scandium palladium silicide (Sc2PdSi2) [P4/mbm] / MS0 / V/N 16.9 Å³/atom
hexagonal K3As / BEEF-vdW / V/N 40.0 Å³/atom; vs lab value: volume 36.99 Å³/atom (diffraction)
CoPd [P4/mmm] / optB88-vdW / V/N 13.2 Å³/atom
Sb2Se2Te [R-3m], -3% uniaxial strain along [0001] / r2SCAN+D3(BJ) / V/N 28.2 Å³/atom; vs lab value: unstrained Sb2Se2Te (R3m): volume 28.79 Å³/atom (diffraction)